First-principles data

Task: estimate the r2SCAN result for SnZrS2 (space group P6_3/mmc, No. 194).
Answer: net magnetic moment μ 0.00 μB per atom

Measurements on RuO2 (P42/mnm) find a formation enthalpy of -305 kJ/mol.
Task: estimate the PBEsol result for rutile ruthenium(IV) oxide.
Answer: heat of formation -1.11 eV/atom

Task: estimate the Boltzmann equation in PET-OMAD (on a structure that the potential relaxed and DFT didn't) result for indium fluoride (space group R-3c, No. 167) (temperature: 300).
Answer: thermal-conductivity-weighted median phonon mean free path at 300 K from the BTE with a machine-learning interatomic potential 13.3 nm

Task: estimate the PBEsol result for ReTi2B2 (space group P4/mbm, No. 127).
Answer: electrical resistivity at 300 K 9.9 micro-ohm cm

Task: estimate the linear response in r²SCAN result for InTi7H4 (space group P4/mmm, No. 123).
Answer: electron-phonon coupling constant λ (r2SCAN) 0.42

Q: What does LDA give for InSr3N (space group Pm-3m, No. 221)?
A: The heat of formation is -0.62 eV/atom.

As measured, Na3YCl6 (P21/c) has a volume of 25.23 Å³/atom (293 K, diffraction).
Q: What does r2SCAN give for cryolite-type sodium yttrium chloride?
A: The atomic volume is 25.0 Å³/atom.

Q: What does r²SCAN, for the best-conducting or the mean polarisation give for Ni3Li2Si4 (space group P-3m1, No. 164) (remark: above a zero of ε1 at 2.55 eV that is too damped to count)?
A: The energy of the lowest-lying plasmon mode for the most conducting or the mean polarization is 18.04 eV.

Q: What does r2SCAN give for BeSrRb2I6 (space group Pnma, No. 62)?
A: The net magnetic moment μ is 0.00 μB per atom.

Task: estimate the rev-vdW-DF2 result for HgPb2Br6 (space group P-1, No. 2).
Answer: heat of formation -0.74 eV/atom

Q: What does r2SCAN give for Cu2Pd2H (space group P4/mmm, No. 123)?
A: The atomic volume is 11.2 Å³/atom.

Q: What does r²SCAN+rVV10 give for Au2BaGeS4 (space group I222, No. 23)?
A: The net magnetic moment μ is 0.00 μB per atom.

Q: What does r²SCAN+rVV10 give for Al4InCuS8 (space group R3m, No. 160)?
A: The heat of formation is -1.08 eV/atom.

Q: What does r2SCAN give for PdV4Nb3 (space group Im-3m, No. 229) (wavelength: 633, thickness: 10)?
A: The plasma energy (minimum over polarisation directions) is 5.46 eV, the reflectance R at λ = 633 nm is 67 %, the quasi-static Q_LSPR (−ε1/ε2) at 633 nm is 0.47, the lightness L* is 84, the CIELAB red–green component is -2 and the b* component in CIE L*a*b* color space is 7.

Q: What does r2SCAN give for Cu2SrSi (space group R-3m, No. 166)?
A: The heat of formation is -0.32 eV/atom.

Task: estimate the r2SCAN result for Ag2Cs3Ge2Cl9 (space group Cm, No. 8).
Answer: splitting between the top two valence bands at the VBM 0.41 eV, minimum energy separation to the next conduction band for states near the CBM 0.72 eV, closest approach in energy of the top valence band to the next lower band around the VBM 0.35 eV, energy separation between the CBM and the opposite-spin conduction band edge 0.00 eV and energy separation between the VBM and the opposite-spin valence band edge 0.00 eV